First-principles data

Formula; Symmetry; experimental value; Theory; Formation energy [eV per atom]
Heusler YPd2Sb; -; -; r²SCAN; -0.89
LiSi2As3; Cc; -; r²SCAN; -0.27
tetragonal Li2RhH2; I4/mmm; -; r²SCAN; -0.39
rhombohedral Tm2CuNiO6; R3; -; r²SCAN; -2.39
NiBi3; Pnma; formation enthalpy = -8.001 kJ/mol (298.15 K, solution calorimetry in liquid Bi); r²SCAN; 0.03
cubic zinc thioaluminate; Fd-3m; -; r2SCAN+rVV10; -1.22
orthorhombic SrPtAs2; Cmcm; -; r2SCAN+rVV10; -0.88
trigonal Hf2(CN2)N2; P-3m1; -; r²SCAN; -1.29
Ra2SmBiO6; Fm-3m; -; r²SCAN; -2.57
NaInSi2O6 pyroxene; -; -; r2SCAN+rVV10; -2.69
orthorhombic CaLu2H4O2; Imm2; -; r²SCAN; -1.84
SrGa2Al2; I4/mmm; -; r2SCAN+rVV10; -0.44
hexagonal K2Mo3S3; P-6m2; -; r2SCAN+rVV10; -0.86
tetragonal BaNd2ZnO5; I4/mcm; -; r²SCAN; -3.04
Mg3Ti2B10; Cmmm; -; r²SCAN; -0.51
tetragonal SrNbO3; P4/mbm; -; r²SCAN; -3.10
trigonal Li2ThCl6; P-31m; -; r2SCAN+rVV10; -2.35
hexagonal Ti2B2C; P63/mmc; -; r²SCAN; -1.05
cubic Hg3Sb2Se6; I-43m; -; r2SCAN+rVV10; -0.24
cubic Na3PaTe4; I-43m; -; r2SCAN+rVV10; -0.90
tetragonal Ba2PdPtH6; I4/mmm; -; HSE; -0.62
tetragonal Li5Sb4; I4/mmm; -; r2SCAN+rVV10; -0.44
(AsBr3)(BrCl)3; R3; -; rev-vdW-DF2; -0.21
rhombohedral Li2SrCu2As2; R-3m; -; r²SCAN; -0.76
hexagonal La4YTh; P63/mmc; -; r²SCAN; 0.02
Cs2RbAg3As2; R-3m; -; r2SCAN+rVV10; -0.41
orthorhombic Zn2GaO2(BO3); Pbam; -; r²SCAN; -2.03
Tl2Te; P63/mmc; Tl2Te (C2/c): formation enthalpy = -19.2 kcal/mol (298 K); r2SCAN+rVV10; -0.27
tetragonal Sn(SO4)Cl2; P4/n; -; r2SCAN+rVV10; -1.42
tetragonal Li4Hg; I4/m; -; r²SCAN; -0.24
tetragonal BaTa2Nb2O6; P4/mmm; -; r²SCAN; -2.68
tetragonal CaGa2Al; I41/amd; -; r2SCAN+rVV10; -0.48